Calculations on FeNiGe2P6 (space group C2) with r2SCAN yield a mean atomic volume of 16 Å3/atom. Calculations on HgAs4 (space group P41212) with r2SCAN yield a mean atomic volume of 25 Å3/atom. With r²SCAN+U, we obtain for TiV2O7 (space group P21/c) a mean atomic volume of 18 Å3/atom. Calculations on Al4O2(BO4)(BO3) (space group Cmc21) with HSE06 yield a mean atomic volume of 10 Å3/atom. Measurements on Al4O2(BO4)(BO3) (C2/m) find a volume of 10.30 Å³/atom (293 K, diffraction). With r²SCAN+rVV10, we obtain for V6SiAs (space group Pm-3) a mean atomic volume of 13 Å3/atom. With r²SCAN+U, we obtain for NaFePO4 (space group Pna21) a mean atomic volume of 14 Å3/atom. Experimentally, NaFePO4 (Pnma) has a volume of 11.43 Å³/atom (296 K, diffraction). Calculations on La3In2Ga3O12 (space group Ia-3d) with HSE06 yield a mean atomic volume of 14 Å3/atom. Calculations on YZnSn (space group P63/mmc) with r2SCAN yield a mean atomic volume of 23 Å3/atom. With r²SCAN+rVV10, we obtain for cubic Sb2O3 a mean atomic volume of 17 Å3/atom. In experiments on it, the volume is 17.17 Å³/atom (diffraction). Calculations on ScNb4C4N (space group I4/mmm) with PBEsol yield a mean atomic volume of 11 Å3/atom. With r²SCAN+rVV10, we obtain for BaBe11As2P6 (space group I-4m2) a mean atomic volume of 15 Å3/atom. Calculations on Mg2Rh2B (space group Cmmm) with r2SCAN yield a mean atomic volume of 14 Å3/atom.